| crystal | symmetry | functional | atomic volume [Å³/atom] | measured |
|---|---|---|---|---|
| rock-salt HfN | Fm-3m | DFT-PBE | 11.7 | volume 11.53 Å³/atom (diffraction) |
| PdNiGe | P4/nmm, No. 129 | PET-OMAD-S (machine-learned potential) | 13.3 | - |